DFT results

α-Ga2O3 (R-3c), Br substituting for O, 1 in 24 / AM05 / computed widest gap near the Fermi level 2.018 eV / computed gap between filled and empty levels 0.000 eV; vs lab value: undoped Ga2O3 (α, corundum, R-3c): band gap 5.1 eV
kotulskite (PdTe) (P63/mmc), Cl substituting for Te, 1 in 24 / DFT-r2SCAN / lattice constant a 4.170 Å / lattice constant c 5.746 Å / mean distance from the doped site to its 6 nearest neighbours 2.861 Å / change in volume per atom -0.415 %
Ga8N5P3 (P3m1), C substituting for N (site 1 of 5), 1 in 15 / PET-OMat-S (machine-learned potential) / substitution energy 1.9 eV
ScZr2N3 (P-3m1), (10-10) surface, 5.5 Å film / TM / work function 4.0 eV
Ga6As5Sb (Pmm2), neutral Ga_{i}, 24-site supercell, all Δμ = 0 relative to the elemental phases / DFT-r2SCAN (remark: doubtful) / defect formation energy 2.9 eV
FeCoAl2 (Pmma) / DFT-PBEsol / density of states within about 0.4 eV of the Fermi level 0.763 states/eV per atom / spin polarisation near the Fermi level -36.94 % / largest spin moment on one atom 0.545 μB
InGa2As2Sb (Imm2), (100) surface, 8.4 Å film / DFT-HSE06 / computed smallest direct gap 1.616 eV
Pb2SSe (Cmmm), Sn substituting for Pb (next to 2 S and 4 Se), 6.25% Sn / DFT-HSE06 / computed widest gap near the Fermi level 0.592 eV / computed gap between filled and empty levels 0.592 eV; vs lab value: undoped PbS0.5Se0.5 (alloy, Fm-3m): band gap 0.33 eV (300 K)
B2 YIn (Pm-3m), neutral Y-on-In antisite, 32-atom cell, Y-rich / DFT (LDA) (remark: doubtful: it includes the strain energy of another functional's geometry) / defect formation energy -0.2 eV
Ba3La3As2PSe3 (Cm) / DFT-r2SCAN (remark: doubtful) / mean electron mass 0.37 m_e
ScHfSb (P4/nmm), neutral Ar_{i}, 24-site supercell, all Δμ = 0 relative to the elemental phases / PET-OMat-S (machine-learned potential) / defect formation energy 3.7 eV
AgSeO3 (P21/m), sheet, 2 layers / r²SCAN+rVV10 / density of states within about 0.2 eV of the Fermi level 0.597 states/eV per atom